Computed values

Formula; Space group; System; Theory; Remark; Volume per atom [Å³ per atom]; lab value
Al3MnRh2; P4/mmm, #123; -; DFT (r2SCAN); doubtful; 13; -
As3Ga2PSb2; Pmm2, #25; -; DFT (r2SCAN); -; 27; -
HfNbSi2C4; P3m1; -; DFT (PBEsol); -; 13; -
FMgSe; C2/m, #12; -; hybrid DFT (HSE06); -; 19; -
Cr3Ru; Immm; -; SevenNet-l3i5 (machine-learned potential); -; 12; -
CdCu2S2Se2Si; Fmm2, #42; -; hybrid DFT (HSE06); -; 21; -
AgBa2Sb; R3m, #160; -; DFT (r2SCAN); -; 44; -
Ga4La2MgNi4Sc; C2/m, #12; -; DFT (r2SCAN); -; 18; -
SnTi2; P63/mmc, #194; +1.5% biaxial strain in the (0001) plane; r2SCAN+SOC; -; 19; unstrained SnTi2 (P63/mmc): volume = 17.81 Å³/atom (diffraction)
LaMnO6Sb; P312, #149; -; PBEsol+U; -; 13; -
GeSn9; R3m, #160; -; HISS; -; 33; -
AsClI2Mg3; Pm, #6; -; PET-OMAD-S+D3(BJ) (machine-learned potential); -; 30; -